Calculated properties

LDA gives HfSiS₄ (space group I4₁/amd) a mean electronic relative permittivity of 8.757, a long-wavelength refractive index (mean over directions) of 2.959 and a birefringence (extraordinary less ordinary index) of 0.240.
PBEsol predicts that Cd2Be2SSe3 (space group P3m1) (remark: doubtful) has a mean electronic relative permittivity of 6.691 and a long-wavelength refractive index (mean over directions) of 2.587.
PBEsol predicts that AuBO₂ (space group Cc) (remark: doubtful) has a mean electronic relative permittivity of 4.753 and a long-wavelength refractive index (mean over directions) of 2.180.
r2SCAN+D3(BJ)-ATM predicts that Ba3SiSe2S2O (space group Cm) has a mean electronic relative permittivity of 4.483 and a long-wavelength refractive index (mean over directions) of 2.117.
PBEsol predicts that calcium hexafluorosilicate (space group Fm-3m) has a mean electronic relative permittivity of 1.858, a long-wavelength refractive index (mean over directions) of 1.363 and a birefringence (extraordinary less ordinary index) of 0.000.
PBEsol gives Mg2Cd2HgTe5 (space group Imm2) (+1.6% biaxial strain in the (100) plane) (remark: doubtful) a mean electronic relative permittivity of 8.167 and a long-wavelength refractive index (mean over directions) of 2.858.
PBEsol gives BaSrGa₄O₈ (space group F-43m) a mean electronic relative permittivity of 4.386, a long-wavelength refractive index (mean over directions) of 2.094 and a birefringence (extraordinary less ordinary index) of 0.000.
HLE16 predicts that RbAsCl₂F₂ (space group C2) has a mean electronic relative permittivity of 2.124 and a long-wavelength refractive index (mean over directions) of 1.458.
r2SCAN gives Pb₄STe₃ (space group C2/m) (under uniaxial strain of -1.5% in the [010] direction) (remark: doubtful) a mean electronic relative permittivity of 20.45 and a long-wavelength refractive index (mean over directions) of 4.522.
r2SCAN+D3(BJ) predicts that germanium dioxide (space group C2/m) has a mean electronic relative permittivity of 3.827 and a long-wavelength refractive index (mean over directions) of 1.956. Experimentally, GeO2 (P42/mnm) has an electronic permittivity of 4.4 (along c). Experimentally, GeO2 (phase not stated) has a refractive index of 1.708 (at 589 nm, 4-coordinate polymorph).
r2SCAN+D3(BJ)-ATM gives CaBi2SnO6 (space group R3) (-0.5% uniaxial strain along [11-20]) a mean electronic relative permittivity of 5.037 and a long-wavelength refractive index (mean over directions) of 2.244.
r2SCAN+D3(BJ)-ATM predicts that InBiTa₂O₈ (space group P-1) has a mean electronic relative permittivity of 5.250 and a long-wavelength refractive index (mean over directions) of 2.291.